## Zr<sub>2</sub>GeSiO<sub>8</sub> (Cmm2), point defect V<sub>Zr</sub><sup>×</sup> (site 2 of 2), 24-site supercell, all Δμ = 0 relative to the elemental phases
PBE results
ΔE<sub>f</sub>: 14.91 eV

## Al<sub>3</sub>GaN<sub>4</sub> (Pm-3m), point defect Ti<sub>Ga</sub>, 1 out of 4
PBE results
remark: doubtful: it includes the strain energy of another functional's geometry
ΔE<sub>sub</sub>: -1.80 eV

## CuGaS<sub>2</sub> (P3m1)
PBEsol results
remark: doubtful
mean NN distance: 2.231 Å
shortest interatomic distance: 2.199 Å

## Nb2CS2 (R-3m)
PBE+D3(BJ) results
V/N: 15.2 Å³/atom
experiment: volume = 15.76 Å³/atom (diffraction)

## Sn<sub>2</sub>PtS<sub>3</sub>Se<sub>3</sub> (Cm), sheet, 1L
r2SCAN results
m<sub>h</sub>* (harmonic average over directions): 0.406 m_0

## Bi<sub>6</sub>Te<sub>6</sub>Se<sub>2</sub>S, sheet
PBEsol results
valence band maximum below the vacuum level: 5.43 eV

## HfO<sub>2</sub> (P4<sub>2</sub>/nmc), point defect Li<sub>i</sub><sup>×</sup>, 24-atom host supercell
PBEsol results
greatest distance moved by any host atom: 0.223 Å

## Pb<sub>3</sub>Cd<sub>2</sub>S<sub>3</sub>Te<sub>2</sub> (Cm), point defect Pb<sub>Te</sub><sup>×</sup> (site 1 of 2), 30-site supercell, all Δμ = 0 relative to the elemental phases
PBEsol results
remark: doubtful
ΔE<sub>f</sub>: 1.95 eV

## Mn<sub>2</sub>CoNiP<sub>2</sub> (P2<sub>1</sub>/m)
PBEsol results
electronic density of states near the Fermi level (within about 0.4 eV): 0.584 states/eV per atom
spin polarisation near the Fermi level: -40.96 %
maximum spin magnetic moment on a single atom: 2.365 Bohr magnetons

## SSb$_2$SeTe (#10), substitutional Hg impurity at the Sb site (next to 2 S, 1 Se and 3 Te), dopant: Hg, 25%
PBE+D3(BJ) results
computed largest spacing between adjacent energy levels near the Fermi level: 0.510 eV
computed energy separation between the highest filled and lowest empty states: 0.000 eV

## W3MoS3Se5 (P3m1), Bi substituting for Se (site 4 of 5), 1 in 15
LAK results
computed energy separation between the highest filled and lowest empty states: 0.000 eV

## Zr<sub>4</sub>C<sub>3</sub>N (Pm-3m)
r2SCAN results
V/N: 12.8 Å³/atom

## AgGaSSe(010) surface (Cc), 8.2 Å slab
r2SCAN+rVV10 results
remark: doubtful: it includes the strain energy of another functional's geometry
surface energy σ: 0.51 J/m2

## SnGeO<sub>4</sub>(100) surface (Cmmm), 9.7 Å slab
PBE results
conduction band minimum below the vacuum level: 7.07 eV

## HfTi4N5 (I4/m), neutral Ti vacancy, 30-atom cell
PBE results
mean radial shift ⟨Δr⟩ of the defect's first neighbours (negative if inward): 0.085 Å
greatest distance moved by any host atom: 0.129 Å

## Hg<sub>4</sub>TeSO<sub>8</sub> (P2)
MACE-MPA-0+D3(BJ) (machine-learned potential) results
Voigt–Reuss–Hill shear modulus: 11.33 GPa
E<sub>VRH</sub>: 30.86 GPa
highest Gamma-point phonon wavenumber of the calculated cell: 1124 cm⁻¹
energy relative to the composition-weighted average of Hg<sub>2</sub>SO<sub>4</sub> and Hg<sub>2</sub>TeO<sub>4</sub> in their P2/c forms: 9.200 meV per atom
VRH Poisson's ratio: 0.362